InMnPt$_{6}$ (P4/mmm) by DFT (PBEsol) -> density of states within about 0.2 eV of the Fermi energy 0.769 states/eV per atom, degree of spin polarisation around E$_{F}$ 15.00 %, maximum atom-resolved spin moment 3.624 μ_B
Ni (nickel) (Fm$\bar{3}$m) by DFT (PBEsol) -> density of states within about 0.2 eV of the Fermi energy 1.674 states/eV per atom, mean magnitude of the group velocity on the Fermi surface 2.789 10⁵ m/s, degree of spin polarisation around E$_{F}$ -79.91 %, Hill-averaged shear modulus G$_{H}$ 105.7 GPa, Young's modulus (Voigt–Reuss–Hill average) 274.6 GPa, elastic stiffness constant C$_{11}$ 312.6 GPa; vs observed: shear modulus 80 GPa, Young's modulus 210 GPa (fcc), C11 245 GPa (single crystal, 300 K)
Ga$_{2}$Lu$_{3}$RuZn$_{3}$ (P$\bar{6}$2m), at the lattice parameters of Sc$_{3}$RuGa$_{2}$Zn$_{3}$ by SOGGA -> density of states within about 0.2 eV of the Fermi energy 0.821 states/eV per atom
Nb$_{3}$TaTi (Fmm2) by DFT (LDA) -> density of states within about 0.2 eV of the Fermi energy 1.635 states/eV per atom
Ag$_{2}$AlTi (Fm$\bar{3}$m) by DFT (r2SCAN) -> density of states within about 0.2 eV of the Fermi energy 0.506 states/eV per atom, mean magnitude of the group velocity on the Fermi surface 4.347 10⁵ m/s
A15 elemental iron by OFR2 -> density of states within about 0.2 eV of the Fermi energy 0.902 states/eV per atom, degree of spin polarisation around E$_{F}$ -30.91 %, maximum atom-resolved spin moment 2.567 μ_B; vs observed: Fe (γ, Fm-3m): ordered moment 0.7 μB (for Fe, neutron diffraction)
Cs2CuIrBr6 (Fm-3m) by DFT (PBEsol) -> density of states within about 0.2 eV of the Fermi energy 0.465 states/eV per atom
PdPtSi (F$\bar{4}$3m) by LAK -> density of states within about 0.2 eV of the Fermi energy 0.438 states/eV per atom, mean magnitude of the group velocity on the Fermi surface 6.887 10⁵ m/s
MnP-type NiSi (Pnma) by DFT (r2SCAN) -> density of states within about 0.2 eV of the Fermi energy 0.264 states/eV per atom
Mg$_{3}$Tm (Pm$\bar{3}$m) by HISS (remark: doubtful: the run may have ended in a false, metastable or unconverged electronic or spin state) -> density of states within about 0.2 eV of the Fermi energy 2.079 states/eV per atom, degree of spin polarisation around E$_{F}$ -72.57 %, maximum atom-resolved spin moment 1.349 μ_B
L10 RhV by optB88-vdW -> density of states within about 0.2 eV of the Fermi energy 1.077 states/eV per atom, mean magnitude of the group velocity on the Fermi surface 4.468 10⁵ m/s
WC-type ruthenium monoboride, under uniaxial strain of +0.8% in the [11$\bar{2}$0] direction by DFT (r2SCAN) -> density of states within about 0.2 eV of the Fermi energy 0.266 states/eV per atom, mean magnitude of the group velocity on the Fermi surface 6.912 10⁵ m/s, strain energy 0.912 meV atom⁻¹, uniaxial stress σ (positive in tension) 3.642 GPa
Cs$_{2}$PbSi (Cmcm) by hybrid DFT (HSE06) -> density of states within about 0.2 eV of the Fermi energy 0.494 states/eV per atom
AlCo$_{2}$Mn (Fm$\bar{3}$m) by DFT (r2SCAN) -> density of states within about 0.2 eV of the Fermi energy 0.517 states/eV per atom, mean magnitude of the group velocity on the Fermi surface 1.813 10⁵ m/s, degree of spin polarisation around E$_{F}$ 46.34 %, maximum atom-resolved spin moment 2.772 μ_B
As$_{4}$CaIr$_{4}$La (P4/mmm), +1.5% biaxial strain parallel to (001) by vdW-DF-cx -> density of states within about 0.2 eV of the Fermi energy 0.542 states/eV per atom
FeCo3Au3 (Cm), +3% uniaxial strain along [100], other dimensions held by DFT (PBEsol) -> density of states within about 0.2 eV of the Fermi energy 0.860 states/eV per atom, degree of spin polarisation around E$_{F}$ -61.67 %, maximum atom-resolved spin moment 2.784 μ_B, strain energy 8.183 meV atom⁻¹, uniaxial stress σ (positive in tension) 6.161 GPa
Ge$_{2}$Ni$_{2}$PtRu (P4mm) by DFT (r2SCAN) -> density of states within about 0.2 eV of the Fermi energy 0.791 states/eV per atom, degree of spin polarisation around E$_{F}$ -39.57 %, maximum atom-resolved spin moment 0.777 μ_B
Mg2RuCu (P4/mmm), +1% biaxial strain in the (110) plane by DFT (r2SCAN) -> density of states within about 0.2 eV of the Fermi energy 0.435 states/eV per atom, mean magnitude of the group velocity on the Fermi surface 4.739 10⁵ m/s, strain energy 1.708 meV atom⁻¹, average in-plane normal stress (+ tensile, − compressive) 1.810 GPa
B$_{4}$ScZr (P6/mmm) by BEEF-vdW -> density of states within about 0.2 eV of the Fermi energy 0.244 states/eV per atom
Al$_{3}$NiPtRh (P4mm), under uniaxial strain of -2.4% in the [110] direction by v2-sregTM -> density of states within about 0.2 eV of the Fermi energy 0.325 states/eV per atom
Cr$_{3}$Nb$_{2}$Ru (R$\bar{3}$m) by DFT (LDA) -> density of states within about 0.2 eV of the Fermi energy 1.548 states/eV per atom
CoNi (C2/m) by DFT (LDA) -> density of states within about 0.2 eV of the Fermi energy 1.121 states/eV per atom, mean magnitude of the group velocity on the Fermi surface 2.629 10⁵ m/s, degree of spin polarisation around E$_{F}$ -71.31 %, maximum atom-resolved spin moment 1.639 μ_B; vs observed: CoNi (alloy, Fm-3m): ordered moment 1.8 μB (for Co, neutron diffuse scattering)
CuSiY (P4/nmm) by DFT (PBEsol) -> density of states within about 0.2 eV of the Fermi energy 0.381 states/eV per atom
PtTe$_{4}$Ti (P2/m) by r²SCAN+D3(BJ) -> density of states within about 0.2 eV of the Fermi energy 0.519 states/eV per atom
AsW (Pnma), +1% biaxial strain parallel to (001) by DFT (r2SCAN) -> density of states within about 0.2 eV of the Fermi energy 0.416 states/eV per atom, strain energy 2.414 meV atom⁻¹, average in-plane normal stress (+ tensile, − compressive) 2.311 GPa
Au$_{2}$CoGa$_{2}$ (P3m1) by r²SCAN+SOC -> density of states within about 0.2 eV of the Fermi energy 0.465 states/eV per atom, maximum atom-resolved spin moment 1.617 μ_B, largest absolute orbital contribution to an atom's magnetic moment 0.068 μ_B
AlCu$_{2}$Rh (Pmm2), -1% biaxial strain parallel to (001) by optPBE-vdW -> density of states within about 0.2 eV of the Fermi energy 0.425 states/eV per atom, strain energy 2.177 meV atom⁻¹, average in-plane normal stress (+ tensile, − compressive) -2.488 GPa
C$_{4}$HfPZr$_{4}$ (I4/mmm) by SCAN -> density of states within about 0.2 eV of the Fermi energy 0.183 states/eV per atom
CrPd5Cu2 (I4/mmm) by AM05 (remark: not the ground state) -> density of states within about 0.2 eV of the Fermi energy 1.119 states/eV per atom, degree of spin polarisation around E$_{F}$ 44.48 %, maximum atom-resolved spin moment 2.825 μ_B
Fe$_{3}$RhTa$_{4}$ (P4/mmm), applied [100]–[001] shear of +1.5% by hybrid DFT (HSE06) -> density of states within about 0.2 eV of the Fermi energy 0.627 states/eV per atom, degree of spin polarisation around E$_{F}$ 37.55 %, maximum atom-resolved spin moment 2.694 μ_B
CuHg$_{7}$ (Fmmm) by HSE12s -> density of states within about 0.2 eV of the Fermi energy 0.357 states/eV per atom
V2MoGe2 (P4/mbm), +2% biaxial strain in the (110) plane, other dimensions held by vdW-DF3-opt1 -> density of states within about 0.2 eV of the Fermi energy 0.959 states/eV per atom